| Compound | Symmetry | System | Functional | Computed bandgap [eV] | lab value |
|---|---|---|---|---|---|
| In3BAs2Sb2 | P3m1 | - | PBEsol | 0.00 | - |
| C<sub>2</sub>N<sub>2</sub>Te<sub>2</sub> | P2<sub>1</sub>2<sub>1</sub>2<sub>1</sub> | - | AK13 | 2.43 | - |
| VAu | P4/mmm | -3% strain applied along the [001] axis | rSCAN | 0.00 | - |
| YCoGa<sub>5</sub> | P4/mmm | +0.75% (001) biaxial strain | r2SCAN | 0.00 | unstrained YCoGa5 (P4/mmm): band gap = 0 eV (a metal, no gap) |
| NaClF | I4/mmm | - | r2SCAN | 2.33 | - |
| ordered ZrCuSi<sub>0.75</sub>Ge<sub>0.25</sub> | Pm | - | r2SCAN | 0.00 | - |
| CuSi | F-43m | - | PBEsol+D3(BJ) | 0.00 | - |
| CdMg7S5Se3 | P3m1 | - | r2SCAN | 2.85 | - |
| Mo3S2Se4 | Cm | +1.5% biaxial strain in the (001) plane | SCAN+rVV10 | 1.01 | - |
| HfTi2Al2N5 | R-3m | - | HSE06 | 0.00 | - |
| Pd<sub>2</sub>CuSn<sub>4</sub> | R-3m | - | HSE06 | 0.00 | - |
| MnC18N5H16O4 | P-1, #2 | - | RS-DDH | 3.80 | - |